Crystal & Symmetry & Case & experiment & Method & Theoretical energy band gap [eV] \\
\hline
scandium zinc nitride Sc2ZnN & #63 & (001) slab, slab thickness = 8.8 Å & - & optB88-vdW & 0.0 \\
RbNaPb2As2 & P3m1 & - & - & MS1 & 0.3 \\
barium tungsten iron phosphide BaWFeP2 & #119 & (100) slab, slab thickness = 5.8 Å & - & vdW-DF2 & 0.0 \\
Hf-Zr-Rh compound HfZr2Rh3 & - & (001) film, ca. 15 Å thick, in the ordered crystal's own setting, outermost Rh sites occupied by Ni & - & HSE06 & 0.0 \\
Mo-Cu compound MoCu & #123 & (110) slab, slab thickness = 7.2 Å & - & HSE06 & 0.0 \\
Ge4Se3Te & P21/m & sheet, 1 layer & - & r2SCAN+rVV10 & 1.3 \\
LuCuO3 & R-3c & - & - & HSE06 & 0.0 \\
Mg-Pd-Al compound Mg4PdAl & - & (100) film, ~10 Å thick, outermost Mg replaced by In & - & HSE06 & 0.0 \\
In5NP4 & #160 & (11-20) slab, slab thickness = 4.0 Å & - & HSE06 & 2.5 \\
AuSb & Fm-3m & - & - & HSE12s & 0.0 \\
TiSi3O8 & Immm & - & - & GW (G0W0@HSE06) & 4.5 \\
Ti3Se4 & C2/m & (010) surface, 3.5 Å film & bulk Ti3Se4 (C2/m): band gap = 0 eV (metallic, no gap) & r²SCAN & 0.0 \\
TbPo & #225 & - & - & LDA & 0.0 \\
yttrium rhodium gallium silicide YRh2GaSi & #129 & (100) slab, slab thickness = 4.1 Å & - & r²SCAN & 0.0 \\
Pt5NiGeSi2 & #38 & (010) slab, slab thickness = 11.5 Å & - & r2SCAN+rVV10 & 0.0 \\
A15 Zr3Au & - & - & band gap = 0 eV (a metal, no gap) & optB88-vdW & 0.0 \\
BaRhPdBi2 & P21/m & - & - & r²SCAN & 0.0 \\
lanthanum aluminum lead germanide LaAlPbGe & #156 & - & - & HSEsol & 0.0 \\
Au-Ag-Sn compound Au5Ag6Sn & #71 & - & - & HSE06 & 0.0 \\
Sr2Ta2O7 & C2/m & (110) surface, 11.2 Å film & bulk Sr2Ta2O7 (Cmcm): band gap = 4.6 eV & HSE06 & 5.5 \\
Fe-Co-Pd-Ni compound FeCoPdNi & #99 & - & - & vdW-DF-C09 & 0.0 \\
chromium bromide CrBr2 & #136 & - & - & HISS & 4.0 \\
Ru-Co compound RuCo6 & #148 & (10-11) slab, slab thickness = 4.1 Å & - & r2SCAN+rVV10 & 0.0 \\
Ti2AgAl3 & Cmmm & (010) surface, 18.6 Å film & - & r2SCAN+SOC & 0.0 \\